First-principles data

PET-OMAD-S (machine-learned potential) gives B2 CoAl (Pm-3m) (at 12 GPa) a longitudinal wave velocity of the polycrystalline aggregate of 7.888 km/s, an isotropic aggregate V_S of 4.537 km/s and a θ_D from elastic constants of 683.0 K. As measured, CoAl (Pm-3m) at ambient pressure has a Debye temperature of 630 K (calorimetric, adiabatic low-temperature calorimetry). DFT (PBEsol) predicts that Si2GeSn (P-4m2) (-1% biaxial strain in the (001) plane) has a mean atomic volume of 23.7 A^3/atom. DFT (PBEsol) predicts that CaPb3 (Pm-3m) has a mean atomic volume of 28.8 A^3/atom. As measured, it has a volume of 29.25 Å³/atom (diffraction). hybrid DFT (HSE06) gives CsSnP (P4/nmm) a calculated energy band gap of 1.12 eV. DFT (PBEsol) gives titanium disulfide (TiS2) (I41/amd) an elastic modulus C44 of 36.45 GPa, a Poisson's ratio (Voigt–Reuss–Hill average) of 0.191, a longitudinal wave velocity of the polycrystalline aggregate of 6.003 km/s, an isotropic aggregate V_S of 3.709 km/s and a θ_D from elastic constants of 458.1 K. Experiment gives TiS2 (P-3m1) a Debye temperature of 234 K (calorimetric, from T^3 term below 7 K, low-temperature heat capacity). r²SCAN+rVV10 gives YP (Fm-3m) a calculated energy band gap of 0.00 eV. As measured, it has a band gap of 1.0 eV. HSE06@PBE gives zinc-blende AlAs (F-43m) (-0.8% uniaxial strain along [001]) a calculated energy band gap of 2.02 eV. Experiment gives unstrained AlAs (F-43m) a band gap of 2.16 eV. DFT (PBEsol) gives AlB2-type niobium diboride (at 8 GPa) a volume change of -2.488 %. PBE+D3(BJ) gives GaAlAs2 (R-3m) a mean atomic volume of 18.6 A^3/atom. DFT (r2SCAN) gives magnesium germanium nitride (MgGeN2) (R-3m) a mean atomic volume of 9.4 A^3/atom. PBE+SOC predicts that body-centered cubic tantalum has a near-Fermi-level density of states (DOS, window half-width ≈ 0.2 eV) of 1.405 states/eV per atom, an avg. Fermi velocity v_F of 5.719 10⁵ m/s, a direction-averaged ω_p of 8.681 eV and a direction-averaged ρλ of 4.246 10⁻¹⁶ Ω m². Measurements on Ta (Im-3m) find a plasma energy of 6.2 eV. DFT (PBEsol) gives NiCoSi2 (P4/mmm) a formation energy of -0.47 eV atom⁻¹. DFT (PBEsol) gives Ca2PBr (R-3m) a bulk elastic modulus of 38 GPa. DFT (PBEsol) gives CaBe2P2 (P-3m1) a lowest ω_opt(Γ) (< 0 if imaginary) of 139.7 cm-1, a lattice thermal conductivity (κ_xx + κ_yy + κ_zz)/3 at room temperature of 23.90 W/m·K, a lattice thermal conductivity perpendicular to the c axis at room temperature of 27.60 W/m·K, a κ_L,c(300 K) of 16.51 W/m·K and a directionally averaged lattice thermal conductivity at room temperature without isotope scattering of 24.59 W/m·K. r²SCAN+SOC gives YGa2 (P6/mmm) a bulk resistivity × MFP, basal plane of 14.00 10⁻¹⁶ Ω m² and a c-axis resistivity–mean free path product of 18.18 10⁻¹⁶ Ω m². DFT (PBEsol) predicts that lanthanum hexaboride (LaB6) (Pm-3m) (-0.8% biaxial strain in the (001) plane) has a calculated energy band gap of 0.00 eV. r²SCAN+D3(BJ) predicts that 2H-SnS2 (P-3m1) (+1% biaxial strain in the (0001) plane) has a calculated energy band gap of 1.65 eV. In the lab, unstrained SnS2 (CdI2 type, berndtite, P-3m1) shows a band gap of 2.2 eV. PBEsol+D3 gives Nowotny–Juza lithium zinc arsenide (at 8 GPa) a mean atomic volume of 15.0 A^3/atom. DFT (LDA) gives SrCaCd4P4 (C2/m) a mean atomic volume of 21.7 A^3/atom. DFT (r2SCAN) predicts that Nb (Im-3m) (at 1.5 GPa) has a near-Fermi-level density of states (DOS, window half-width ≈ 0.2 eV) of 1.445 states/eV per atom and an avg. Fermi velocity v_F of 5.884 10⁵ m/s. EAM (force field) predicts that TiAl (P-6m2) has a mean atomic volume of 17.6 A^3/atom. DFT (PBE) predicts that GaAlP2 (P-4m2) (remark: doubtful) has an effective mass of electrons of 0.35 m_0. DFT (r2SCAN) gives W2Mo (P-3m1) a mean atomic volume of 15.8 A^3/atom. PBE+D3 predicts that barium monosilicide (BaSi) (Cmcm) has a calculated energy band gap of 0.00 eV. DFT (PBEsol) predicts that tetragonal platinum(II) sulfide (-0.75% uniaxial strain along [001]) has a shear modulus (VRH average) of 33.10 GPa, a Young's modulus E in the Hill approximation of 92.58 GPa, an elastic modulus C11 of 215.9 GPa, an elastic modulus C12 of 67.02 GPa and an elastic modulus C13 of 142.4 GPa. DFT (r2SCAN) gives matlockite (PbFCl) (P4/nmm) an effective mass of electrons of 0.44 m_0. DFT (PBEsol) predicts that AlB2-type vanadium diboride (+0.75% uniaxial strain along [11-20]) has a bulk resistivity at room temperature of 7.7 μΩ·cm. In experiments on unstrained VB2 (P6/mmm), the resistivity is 41 μΩ cm (295 K). PET-OMat-S (machine-learned potential) predicts that osmium dioxide (OsO2) (P42/mnm) (-3% biaxial strain in the (110) plane) has a mean atomic volume of 10.5 A^3/atom. Measurements on unstrained OsO2 (P42/mnm) find a volume of 10.75 Å³/atom (diffraction). DFT (r2SCAN) predicts that WMoGeSi3 (P4mm) has a near-Fermi-level density of states (DOS, window half-width ≈ 0.2 eV) of 0.075 states/eV per atom. PET-MAD-S 1.6 (machine-learned potential) predicts that AuCu3-type YIn3 (Pm-3m) (+1% biaxial strain in the (001) plane) has a mean atomic volume of 24.8 A^3/atom. Experimentally, unstrained YIn3 (Pm-3m) has a volume of 24.33 Å³/atom (diffraction). DFT (PBEsol) predicts that SrGaGeH (P3m1) (+1.5% biaxial strain in the (0001) plane) has a lattice strain perpendicular to the (0001) planes of -0.947 %. HSE06@PBE predicts that AlBN2 (P-4m2) has a calculated energy band gap of 4.45 eV.